DFT results

1. LiNbS2 [P-6m2]: DFT-PBE density of states within about 0.4 eV of the Fermi level 0.329 states/eV per atom
2. rhombohedral KNbO3 [R3m], +1.6% biaxial strain in the (0001) plane: DFT-r2SCAN volume 13.3 Å³ per atom; vs experiment: unstrained KNbO3 (P4mm): volume = 12.98 Å³/atom (diffraction)
3. SnCd2F6 [Cmmm]: DFT-PBE (remark: doubtful) electron effective mass 0.63 electron masses
4. K2Fe21C6 [Fm-3m]: DFT-PBE magnetic moment 1.50 μB per atom
5. trigonal Te [P3121]: DFT-PBEsol (remark: doubtful) elastic constant C44 46.27 GPa, Poisson's ratio (Hill average) 0.233, longitudinal speed of sound in a polycrystal 3.211 km/s, transverse speed of sound in a polycrystal 1.894 km/s, elastic Debye temperature 197.2 K; vs experiment: C44 = 30.94 GPa (single crystal), Poisson's ratio = 0.33 (hexagonal), longitudinal speed of sound = 2.61 km/s (hexagonal, 293 K), transverse speed of sound = 1.41 km/s (polycrystal, 98% dense, ultrasonic pulse-echo), Debye temperature = 153 K (low temperature limit)
6. Ba2TiSnO6 [Pmm2]: DFT-PBEsol volume 13.4 Å³ per atom
7. CoAgGe2 [Pmn21]: DFT-PBEsol volume 15.9 Å³ per atom
8. Pb2Si4CGe5 [P3m1]: DFT-PBEsol density 6.031 g/cm³, mean distance to the nearest neighbour 2.389 Å, lattice constant a 3.389 Å, lattice constant c 24.97 Å, mean distance from the Pb site to its first shell of neighbours 3.023 Å
9. Fe3Co4Ni2Si3 [P-3m1]: DFT-PBE density of states within about 0.4 eV of the Fermi level 0.879 states/eV per atom, spin polarisation near the Fermi level -49.78 %, largest spin moment on one atom 2.762 μB
10. ordered MgSn0.5Ge0.5O3 [R3], at 4 GPa: WC theoretical band gap 3.31 eV
11. HfMo3N4 [P2/m]: MACE-MPA-0 (machine-learned potential) shear modulus (Hill average) 160.7 GPa, Young's modulus (Hill average) 417.6 GPa
12. Y3GaAl4O12 [R3]: DFT-PBEsol hole mass (harmonic mean over directions) 1.701 m_e